HSE06 hybrid DFT predicts that ordered CaHf0.5Zr0.5As2 (P2/m) has a near-Fermi-level density of states (DOS, window half-width ≈ 0.2 eV) of 0.082 states/eV per atom, an arithmetic mean of the Voigt and Reuss shear moduli of 53.44 GPa, an E_VRH of 130.1 GPa, a Poisson's ratio from the Hill-averaged bulk and shear moduli of 0.218, a longitudinal sound velocity vl (polycrystalline) of 5.015 km s⁻¹ and an isotropic aggregate VS of 3.013 km s⁻¹. DFT (PBEsol) gives NaAgCdSiO4 (I-4) a theoretical VBM–CBM gap of 0.85 eV. SCAN predicts that ordered Sn0.25Si0.75 (P-4m2) (uniaxially strained by -1.5% along [100]) has a theoretical minimum direct energy gap of 0.569 eV. r2SCAN+D3(BJ) predicts that dehydroxylated pyrophyllite (Al2Si4O11) (P-1) (+1.5% uniaxial strain along [010]) has an a-axis length of 5.173 Å, a b lattice parameter of 5.264 Å, a cell parameter along the c axis of 9.365 Å, a mass per unit volume of 2.596 g cm⁻³, a mean nearest-neighbour distance of 1.631 Å and a shortest bond length from Si to its first coordination sphere of 1.611 Å. Measurements on Al2Si4O11 (P-1) find a = 5.191 Å (powder X-ray diffraction, on the paper's own axes).